{"compound": "PdNi6Al", "space_group": "P4/mmm", "system": "-1.6% biaxial strain in the (001) plane", "method": "PET-OMat-S (machine-learned potential)", "volume [Å³/atom]": 11.5}
{"compound": "Si2 Sn1", "space_group": "No. 139", "method": "PET-OMAD-S (machine-learned potential)", "energy relative to the I-4m2 structure [meV/atom]": 177.8}
{"compound": "Co3 Cu3 Fe2", "space_group": "No. 99", "system": "(001) plane strained biaxially by +2.4%", "method": "DFT (LDA)", "net moment [μB/atom]": 1.23}
{"compound": "gray elemental selenium", "method": "DFT-HSE06", "calculated smallest direct gap [eV]": 1.809, "lab value": "smallest direct gap = 1.95 eV (at an unstated temperature)"}
{"compound": "Na2Li2AsBr", "space_group": "R3m", "method": "HSEsol", "calculated smallest direct gap [eV]": 0.595}
{"compound": "Ba2BiTaO6", "space_group": "Pmm2", "method": "DFT-PBE", "volume [Å³/atom]": 18.3}
{"compound": "aluminum(III) oxide", "space_group": "No. 160", "system": "+1.6% strain applied along the [0001] axis", "method": "PET-MAD-S 1.6+D3(BJ) (machine-learned potential)", "volume [Å³/atom]": 9.1, "lab value": "unstrained Al2O3 (R-3c): volume = 8.48 Å³/atom (diffraction)"}
{"compound": "C5 Nb4 Ti4", "space_group": "No. 8", "system": "+3.6% biaxial strain in (001), no Poisson relaxation", "method": "DFT-PBE", "density of states within about 0.4 eV of the Fermi level [states/eV per atom]": 0.515, "energy relative to the unstrained cell [meV/atom]": 44.01, "mean in-plane stress, positive in tension [GPa]": 13.91}
{"compound": "Se4 Ti1 Zr1", "system": "atomically thin sheet, both in-plane lattice constants changed by +1.6%", "method": "DFT-PBE", "ionization energy [eV]": 5.43}
{"compound": "O5 Se1 V1", "space_group": "No. 62", "method": "WC", "remark": "doubtful: it includes the strain energy of another functional's geometry", "energy of formation [eV/atom]": -1.04}
{"compound": "Hf1 O8 Ti2 Zr1", "space_group": "No. 6", "system": "(001) plane strained biaxially by +1%", "method": "DFT-PBE", "volume [Å³/atom]": 11.9}
{"compound": "Au1 Co4 In1 S8", "space_group": "No. 216", "system": "4 GPa", "method": "DFT-HSE06", "calculated smallest direct gap [eV]": 1.704}